Computed values

InAlAs2 (P-3m1) by optB88-vdW -> density of states within about 0.2 eV of the Fermi level 0.447 states/eV per atom, mean Fermi velocity 6.194 10⁵ m/s
pyrolusite (manganese(IV) oxide) by SCAN -> largest spin moment on one atom 2.600 μB; vs observed: ordered moment 2.34 μB (rutile, for Mn, neutron scattering)
iridium monosilicide (No. 198), uniaxial strain ∥ [001]: +1% by DFT-PBEsol -> energy relative to the unstrained cell 0.973 meV/atom, uniaxial stress, positive in tension 2.395 GPa
Ge3Si3N8 (C2), +0.75% biaxial strain in the (010) plane by HSE06@PBE -> calculated band gap 4.01 eV
zinc-blende ZnS (No. 216) by DFT-PBE -> mean electronic relative permittivity 5.923; vs observed: electronic permittivity 5.14 (zincblende)
aluminum orthoniobate (No. 4) by DFT-PBEsol -> shear modulus (Hill average) 109.7 GPa, Young's modulus (Hill average) 283.0 GPa, Poisson's ratio (Hill average) 0.290, longitudinal speed of sound in a polycrystal 8.441 km/s, transverse speed of sound in a polycrystal 4.589 km/s
InAl2P3 (No. 156) by SevenNet-l3i5 (machine-learned potential) -> shear modulus (Hill average) 36.84 GPa, Young's modulus (Hill average) 93.58 GPa, elastic constant C11 120.7 GPa, elastic constant C12 40.84 GPa, elastic constant C13 35.41 GPa, elastic constant C33 147.6 GPa
Nb3MoRu5Co3 (No. 25) by revTPSS -> volume 13.8 Å³ per atom
Co4InBi (No. 187) by DFT-PBE -> density 10.48 g/cm³, mean distance to the nearest neighbour 2.500 Å, lattice constant a 4.397 Å, lattice constant c 5.296 Å, mean distance from the In site to its 11 nearest neighbours 2.708 Å
NbWS4, freestanding sheet by GFN1-xTB (tight binding) -> density of states within about 0.2 eV of the Fermi level 0.797 states/eV per atom
Mg5Se2Te3 (No. 8) by DFT-r2SCAN -> density 3.609 g/cm³, mean distance to the nearest neighbour 2.664 Å, lattice constant a 14.63 Å, lattice constant b 4.426 Å, lattice constant c 10.84 Å, β of the conventional cell 119.8 °
WTaGeSi3 (No. 99), strained +6.75% in shear between [100] and [001] by DFT-PBE (remark: doubtful: it includes the strain energy of another functional's geometry) -> energy relative to the unstrained cell 41.34 meV/atom
MnFe2Pd4Pt5 (No. 25) by DFT-PBE -> calculated band gap 0.00 eV
In4Ga2Sb3As3 (No. 8) by DFT-PBE -> mean distance from the Sb site to its 4 nearest neighbours 2.804 Å
Mo6SnS8 (No. 148), uniaxial strain ∥ [0001]: +1.6% by DFT (LDA) (remark: doubtful) -> density of states within about 0.4 eV of the Fermi level 0.466 states/eV per atom
Mg2HgZnTe4 (No. 8) by PET-OMat-S (machine-learned potential) -> volume 33.8 Å³ per atom